BaCa2Si3O9 (P-1): calculated and measured properties

Volume. Calculations give 13.4 Å³/atom with DFT-HSE06, 13.29 Å³/atom with DFT-r2SCAN and 13.11 Å³/atom with r²SCAN+rVV10. Experiment gives 13.27 Å³/atom (diffraction) and 13.20 Å³/atom (diffraction).

Density. Calculations give 3.68 g/cm³ with DFT-HSE06, 3.76 g/cm³ with r²SCAN+rVV10 and 3.71 g/cm³ with DFT-r2SCAN. Measurements give 3.67 g/cm³ (walstromite, natural, specific gravity) and 3.73 g/cm³ (walstromite, synthetic, X-ray cell).